Benchmark for Na2Gd2MgSi4O12F2 (P21/c)

Volume
- calculated, DFT (r2SCAN): 12.09 Å³/atom
- lab: 12.16 Å³/atom (diffraction)